In experiments on Ni2Mo3O8 (P63mc), the ordered moment is 1.1 μB (hexagonal, polar honeycomb M2Mo3O8 type, single crystal, for Ni, 2 K, single-crystal neutron diffraction). At the revPBE+D3 level, Ni2Mo3O8 (P63mc) (remark: D3 may have made this false) shows a spin moment of Ni of 1.50 μB.